Formation energy: theory against experiment

Be2SiO4 (R-3). Calculations give -2.897 eV/atom with DFT-HSE06, -2.843 eV/atom with DFT-PBEsol, -3.012 eV/atom with DFT-r2SCAN, -2.901 eV/atom with PBE0 and -3.121 eV/atom with DFT (LDA). Experiment gives -2143 kJ/mol, or -3.1723 eV/atom (formation enthalpy, phenacite, 298 K), -2117 kJ/mol, or -3.134 eV/atom (formation enthalpy, 298 K), -2145.6 kJ/mol, or -3.1768 eV/atom (formation enthalpy, 298 K) and -2149.3 kJ/mol, or -3.1823 eV/atom (formation enthalpy, 298.15 K).

NiAs-type FeSb. Calculations give 0.09 eV/atom with DFT-r2SCAN. Measurements give -10 kJ/mol, or -0.0518 eV/atom (formation enthalpy, 298 K).

MoB (I41/amd). Calculations give -0.569 eV/atom with DFT-PBEsol, -0.566 eV/atom with DFT (LDA), -0.525 eV/atom with DFT-r2SCAN, -0.557 eV/atom with PET-OMAD-S (machine-learned potential) and -0.514 eV/atom with DFT-PBE. Measurements give -104 kJ/mol, or -0.538 eV per atom (formation enthalpy, at 298 K).

alpha-cristobalite SiO2 (P41212). Calculations give -2.93 eV/atom with DFT-HSE06, -3.138 eV/atom with DFT (LDA), -2.934 eV/atom with PBE0, -2.781 eV/atom with DFT-PBE and -2.877 eV/atom with DFT-PBEsol. Experiment gives -215.95 kcal/mol, or -3.1215 eV/atom (formation enthalpy, β-cristobalite, 298 K, low-temperature form, below 523 K) and -908.3 kJ/mol, or -3.138 eV/atom (formation enthalpy, 298 K).